Computed values

* InGaAl2Sb4 (space group P1), Cm order with 54% unlike pairs: revTPSS (remark: doubtful: it includes the strain energy of another functional's geometry) total energy with respect to the Cm configuration with 46% unlike-atom pairs 1.799 meV per atom
* Al4Pd3Ag3La2 (space group Amm2): DFT-PBEsol (remark: doubtful: it includes the strain energy of another functional's geometry) enthalpy of formation -0.60 eV atom⁻¹
* rocksalt ScP, at 4 GPa: MACE-MPA-0 (machine-learned potential) (remark: without LO-TO splitting) ω_max(Γ) 329 cm^-1
* InBP2 (space group R3m): PBE+D3 D(E) averaged from about 0.2 eV below to about 0.2 eV above EF 0.066 states/eV per atom
* GaCuS2 (space group P-6m2): PBE+D3(BJ) mean atomic volume 20.1 Å^3/atom; vs measured: GaCuS2 (I-42d): volume = 18.72 Å³/atom (diffraction)
* CrCoCl6, two-dimensional (2D) nanosheet: DFT-PBEsol mean nearest-neighbour distance 2.236 Å, thickness between the outermost atoms 2.568 Å, length of lattice vector a 5.797 Å, mean distance d_avg of the 6 nearest atoms from the Co site 2.226 Å
* Ta2LiKO6 (space group Pmm2): MACE-MPA-0 (machine-learned potential) mean atomic volume 13.0 Å^3/atom
* GaFe3B (space group Pm-3m), spins alternating (111) planes: SCAN D(E) averaged from about 0.4 eV below to about 0.4 eV above EF 0.494 states/eV per atom, largest single-site spin moment (m_max) 2.334 Bohr magnetons
* Mo2NbSe4 (space group C2/m): DFT-PBEsol mean atomic volume 18.3 Å^3/atom
* PtSnS4 (space group P-3m1): PBE+D3(BJ) enthalpy of formation -0.48 eV atom⁻¹
* rock-salt ZnO (space group Fm-3m), +1% biaxial strain in the (001) plane: rigid-ion Morse (force field) (remark: without LO-TO splitting) ω_max(Γ) 362 cm^-1; vs measured: ZnO (P63mc): highest zone-centre phonon = 552 cm⁻¹ (the silent B1 mode, at 10 K, by inelastic neutron scattering, on a single crystal)
* wurtzite GaP (space group P63mc), +0.8% biaxial strain in the (10-10) plane: DFT-PBEsol mean atomic volume 20.8 Å^3/atom; vs measured: unstrained GaP (F-43m): volume = 20.24 Å³/atom (diffraction)
* MoPtSe2Te2 (space group P-6m2): rev-vdW-DF2 enthalpy of formation -0.29 eV atom⁻¹
* Hf4Co4Si7 (space group I4/mmm): SevenNet-0 (machine-learned potential) mean atomic volume 13.9 Å^3/atom
* Cd2SeTe (space group P-4m2): DFT-PBEsol enthalpy of formation -0.46 eV atom⁻¹
* GaLaO3 (space group Imma), -0.75% uniaxial strain along [001]: DFT-PBE length of lattice vector a 5.550 Å, lattice parameter b 7.891 Å, cell length c 5.556 Å, volumetric mass density 7.006 g/cm^3, mean nearest-neighbour distance 2.078 Å, d_min(La–first shell) 2.376 Å; vs measured: unstrained GaLaO3 (perovskite, Pnma): density = 7.208 g/cm³ (from unit-cell volume)
* AgLi2F3 (space group P63/mcm): PET-MAD-S 1.6 (machine-learned potential) enthalpy of formation -2.43 eV atom⁻¹
* MoSSe (space group P-6m2), +4.5% shear strain between [11-20] and [1-100]: GFN1-xTB (tight binding) lowest zone-centre optic mode frequency (negative when imaginary) 17.99 cm^-1
* stannite-type HgCu2GeS4: DFT (LDA) mean atomic volume 19.2 Å^3/atom; vs measured: volume = 19.84 Å³/atom (diffraction)
* hexagonal MgB2: PET-OMAD-S (machine-learned potential) mean atomic volume 9.5 Å^3/atom; vs measured: volume = 9.68 Å³/atom (diffraction)
* NiPdPtMn (space group Pmmm): vdW-DF-cx enthalpy of formation -0.19 eV atom⁻¹
* ZnMgO2 (space group R3m): rigid-ion Morse (force field) mean atomic volume 11.9 Å^3/atom
* In2BiSbSe3Te3, sheet: DFT-PBEsol theoretical electronic band gap 0.51 eV
* Hf2BiLiO6 (space group C2/m), +1.6% biaxial strain in the (001) plane: DFT-PBE largest Hf–ligand distance in the first coordination shell 2.108 Å, strain component in the direction normal to (001) -1.578 %
* AgNaTe (space group Pnma), at 8 GPa: DFT-PBE mean atomic volume 21.9 Å^3/atom
* HgCd2Mg2S5 (space group P3m1): DFT-PBE mean atomic volume 25.0 Å^3/atom
* Ru2GeSi (space group P21): PET-OMat-S (machine-learned potential) lowest zone-centre optic mode frequency (negative when imaginary) 122.8 cm^-1
* NbVC2 (space group P4/mmm): DFT-PBE mean atomic volume 10.3 Å^3/atom
* ZnCs2SeSO6 (space group R-3m), R-3m order with 0% unlike pairs: DFT-PBEsol enthalpy of formation -1.49 eV atom⁻¹
* CdCl2-type NiCl2 (space group R-3m), +2% biaxial strain in the (0001) plane, other dimensions held: DFT (r2SCAN) magnetization M 0.67 Bohr magnetons per atom
* cotunnite-type MgH2: DFT-PBEsol volumetric mass density 1.801 g/cm^3, mean nearest-neighbour distance 1.988 Å, length of lattice vector a 5.274 Å, lattice parameter b 3.082 Å, cell length c 5.972 Å, closest interatomic contact involving magnesium 1.963 Å; vs measured: MgH2 (tetragonal, P42/mnm): density = 1.45 g/cm³ (298 K)
* Al3GaInAs5 (space group R3m): PET-MAD-S 1.6 (machine-learned potential) mean atomic volume 24.0 Å^3/atom